Computed values

AlIn6As4Sb3 [Imm2, No. 44] | DFT-LDA | lattice constant a 4.370 Å | lattice constant b 4.384 Å | lattice constant c 42.85 Å | density 5.587 g/cm³ | mean distance to the nearest neighbour 2.645 Å | shortest distance from In to its first shell of neighbours 2.631 Å
ordered Mg1.5Zn0.5SnO4 [R-3m, No. 166], under uniaxial strain of +1.6% in the [0001] direction | r2SCAN+rVV10 | calculated band gap 1.79 eV
HfPtSe2Te2, sheet, -1.5% biaxial strain in its plane | DFT-LDA | energy relative to the unstrained cell 3.783 meV/atom | mean in-plane stress, positive in tension -0.943 N/m
Nb2TiN3 [P4/mmm, No. 123] | revPBE (remark: doubtful: it includes the strain energy of another functional's geometry) | formation energy -1.27 eV per atom
ZrPbO3 [P4mm, No. 99] | DFT (PBE) | formation energy -2.43 eV per atom
ordered In0.4Ga0.2Al0.4Sb [R3m, No. 160], under uniaxial strain of -0.5% in the [1-100] direction | r2SCAN+rVV10 (remark: doubtful: the gap is so narrow that the bands may be crossed or inverted) | calculated band gap 0.06 eV
CuZn4 [C2/m] | MACE-MPA-0 (machine-learned potential) | bulk modulus 80 GPa
NiPd2Si6 [I4/mmm, No. 139] | DFT (PBEsol) | density 5.455 g/cm³ | mean distance to the nearest neighbour 2.414 Å | lattice constant a 3.877 Å | lattice constant c 17.82 Å | mean distance from the Pd site to its 8 nearest neighbours 2.488 Å
2H-Si0.5Ge0.5 | DFT (PBE) | calculated smallest direct gap 0.392 eV
Ta2ScLaO8 [Cm, No. 8], under uniaxial strain of -1.5% in the [001] direction | DFT (PBEsol) | energy relative to the unstrained cell 1.431 meV/atom | uniaxial stress, positive in tension -2.111 GPa
Sn [I4/mmm] | DFT (PBEsol) (remark: doubtful) | elastic constant C44 18.13 GPa | Poisson's ratio (Hill average) 0.312 | Vickers hardness (empirical estimate) 2.523 GPa | longitudinal speed of sound in a polycrystal 3.410 km/s | transverse speed of sound in a polycrystal 1.784 km/s | elastic Debye temperature 177.4 K; vs measured: Sn (I41/amd): Poisson's ratio 0.36, Knoop hardness 6.8 kgf/mm² (10 g load, mechanically polished), longitudinal speed of sound 3300 m/s (293 K), transverse speed of sound 1.67 km/s (polycrystal, 295 K); Sn (phase not stated): Debye temperature 200 K (metallic tin)
GaSc2Y2N5 [R3m, No. 160], (0001) biaxial strain, ε = -2% | DFT (PBEsol) | energy relative to the unstrained cell 13.63 meV/atom | mean in-plane stress, positive in tension -9.165 GPa